Simulation summary

Q: What does PET-OMAD-S (machine-learned potential) give for ordered Bi$_2$Se$_{1.5}$Te$_{1.5}$ (No. 6)?
A: The average volume per atom is 30.8 Å3/atom.

Task: estimate the PBEsol result for the zinc indium gallium oxide Zn$_3$InGaO$_6$ (No. 160) (+2.4% uniaxial strain along [1-100]).
Answer: c 41.11 Å, crystal density 6.082 g/cm3, mean NN distance 1.971 Å, minimum distance from Zn to its nearest neighbors 1.949 Å, longest center-to-vertex distance in the Zn coordination polyhedron 2.003 Å and average transverse strain -0.830 %

Q: What does PBE+D3(BJ) give for the iridium selenide IrSe$_2$ (No. 164) (remark: without LO-TO splitting)?
A: The highest-frequency Γ mode without LO–TO splitting is 219 cm-1.

Q: What does PBE give for a 2D slab of tin oxide SnO (+2.4% biaxial strain in its plane)?
A: The electron affinity (EA) is 2.50 eV.

Q: What does r2SCAN give for the Pd-Ni compound Pd$_2$Ni$_3$ (No. 12) (spins alternating (010) planes)?
A: The largest single-site spin moment (m$_{max}$) is 0.851 Bohr magnetons.

Q: What does PBE give for ordered Sn$_{0.25}$Si$_{0.75}$O$_2$ (No. 42) (at 2 GPa) (remark: doubtful)?
A: The harmonic average of the effective mass of holes over crystal directions is 2.031 m_0.

Q: What does r2SCAN give for Sn₂CsAsBr₂ (P-6m2, hexagonal) (remark: without LO-TO splitting)?
A: The highest-frequency Γ mode without LO–TO splitting is 157 cm-1.

Q: What does HSEsol give for calcite-type VBO3 (R-3c)?
A: The magnetic moment is 0.40 Bohr magnetons per atom.
As measured, it has a net moment of 0.362 μB/atom (from static magnetisation).

Q: What does GFN1-xTB (tight binding) give for ordered W$_{0.75}$Mo$_{0.25}$S$_2$ (No. 187) (at 3 GPa)?
A: The average volume per atom is 16.4 Å3/atom.

Task: estimate the PBE result for FeCoPtNi (Pmmm).
Answer: density of electronic states g(E) within roughly 0.2 eV on either side of the Fermi level 0.731 states/eV per atom, average Fermi velocity 3.419 10⁵ m/s, DOS spin polarization near E$_F$ -55.95 % and largest single-site spin moment (m$_{max}$) 2.966 Bohr magnetons

Task: estimate the PBEsol result for the Li-Pt-Ga compound LiPtGa$_2$ (No. 225).
Answer: density of electronic states g(E) within roughly 0.2 eV on either side of the Fermi level 0.227 states/eV per atom and average Fermi velocity 10.58 10⁵ m/s

Q: What does LDA give for the Ni-Ru-Co compound NiRu$_2$Co (No. 187) (on the lattice of MoRu2Co)?
A: The magnetic moment is 0.20 Bohr magnetons per atom.